We ran DFT-r2SCAN on C2N2NbV3 in Pmm2, #25 and found that its DOS near EF (about ±0.2 eV) is 0.426 states/eV per atom, its electron spin polarization in an energy window around EF is -1.77 % and its highest spin moment of any atom is 0.572 μB.

We ran DFT-HSE06 on Lu2Ni3Ru in R-3m, #166 (-3.6% biaxial strain in the (10-10) plane, other dimensions held) and found that its DOS near EF (about ±0.2 eV) is 0.621 states/eV per atom, its strain-induced change in total energy is 43.70 meV/atom and its avg. in-plane stress (+ = tension) is -14.28 GPa.

When wurtzite InP in P63mc (+0.75% uniaxial strain along [1-100]) is calculated with r2SCAN0, the mean atomic volume is 25 A^3/atom. Measurements on unstrained InP (F-43m) find a volume of 25.27 Å³/atom (diffraction).

We ran DFT-HSE06 on ordered ZnSn0.5Si0.5O3 in R3, #146 (remark: without LO-TO splitting) and found that its highest-frequency Γ mode without LO–TO splitting is 718 cm-1.

When Al2CaZn2 in I4/mmm, #139 is calculated with DFT-PBEsol, the mean atomic volume is 19 A^3/atom.

When ordered Ga0.75Al0.25N in Cm, #8 is calculated with MACE-MPA-0 (machine-learned potential), the lowest optical phonon frequency at Γ (imaginary shown as negative) is 85.46 cm-1.

We ran DD-r2SCANH on wurtzite cadmium selenide (-1.5% uniaxial strain along [11-20]) and found that its computed lowest direct bandgap is 1.621 eV. When unstrained CdSe (hexagonal, P63mc) is measured, the band gap is 1.7 eV.

We ran r2SCAN+D3(BJ)-ATM on ZrAgSn in I4mm and found that its formation energy from the elements is -0.1 eV/atom.